Computed values

CH6F6N3As in R-3m, at p = 4.5 GPa by HSE06+D3(BJ) → lowest optical phonon at the zone centre (negative if imaginary) 80.01 cm⁻¹
Al4 As5 Ga2 P1 in P3m1 by SevenNet-l3i5 (machine-learned potential) → bulk modulus 66 GPa
Cl5 Mo1 O1 Rb2 in I4mm by DFT-PBEsol → formation energy -1.6 eV per atom
Ge2 S7 Sc2 in C2/m by DFT-r2SCAN → mean distance from the S site to its first shell of neighbours 2.209 Å
Ga2 Ge1 In2 O8 in C2/m, -2% biaxial strain parallel to (001) by DFT-PBEsol → volume 12 Å³ per atom
Mg4SSe2Te in Pmm2, at 2 GPa by r2SCAN+rVV10 → calculated smallest direct gap 2.583 eV
NiAs-type AlP in P6_3/mmc by DFT-r2SCAN → density of states within about 0.2 eV of the Fermi level 0.126 states/eV per atom
2H-WS2 in P6_3/mmc by HSE06+D3 → volume 18 Å³ per atom; vs measured: volume 17.68 Å³/atom (diffraction)
N2 Sc4 Te3 in Pnma, uniaxial [100] strain of +1.5% by r2SCANh → calculated smallest direct gap 1.855 eV
AlAu5P in P4/mmm by DFT-r2SCAN → formation energy 0.0 eV per atom
Al1 Cu1 O5 Sc2 in P3m1, lattice fixed to that of Sc2CuGaO5 by GW (G₀W₀@r2SCAN) → calculated band gap 1.2 eV
N4 Nb1 Ti1 V2 in P4/mmm by LAK → density of states within about 0.2 eV of the Fermi level 0.694 states/eV per atom